TlCdI3 in Cmcm
functional: r2SCAN+rVV10
volume: 36.0 Å³ per atom

NiKCsP2 in No. 63
functional: r²SCAN
volume: 26.5 Å³ per atom

Tl3Er in No. 221
functional: PBE
volume: 27.0 Å³ per atom
experiment: volume 25.32 Å³/atom (diffraction)

Co5Y3 in No. 63
functional: PBE
volume: 16.8 Å³ per atom